Sc2AlN3, (001) film, about 13 Å thick, with In for the outermost Sc by DFT (PBE) → mean distance to the nearest neighbour 2.123 Å, height between the outermost atoms 11.01 Å, distance from a replaced site to the nearest atom of the rest of the film 2.214 Å
orthorhombic tin(II) sulfide(010) [Pnma, orthorhombic], 8.1 Å film by r2SCAN meta-GGA → electron affinity 4.00 eV [measured: SnS (Pnma): electron affinity 3.65 eV (single crystal, 300 K, XPS and IPES)]
orthorhombic tridymite (SiO2) [C2221] by DFT (PBEsol) → volume 15.3 Å³ per atom [measured: volume 15.08 Å³/atom (diffraction)]
Ge2S3Se, P substituting for S (site 1 of 3) in a sheet, 16.7% P by DFT (PBE) (remark: doubtful) → work function 5.77 eV
Ni, (110) film, about 7 Å thick, with Cu for the outermost Ni by DFT (PBEsol) → net moment 0.34 μB per atom
CuPt-ordered GaP₀.₅As₀.₅(11-20) [R3m, rhombohedral], 4.0 Å film by HSE06@PBE → calculated band gap 2.44 eV [measured: bulk GaP0.5As0.5 (alloy, F-43m): band gap 2.0 eV (300 K)]
GaAl5P3As3 [P3m1] by PET-OMAD-S (machine-learned potential) → energy of formation -0.47 eV per atom
C14 Zn₂Mg by PW91 → density of states within about 0.4 eV of the Fermi level 0.237 states/eV per atom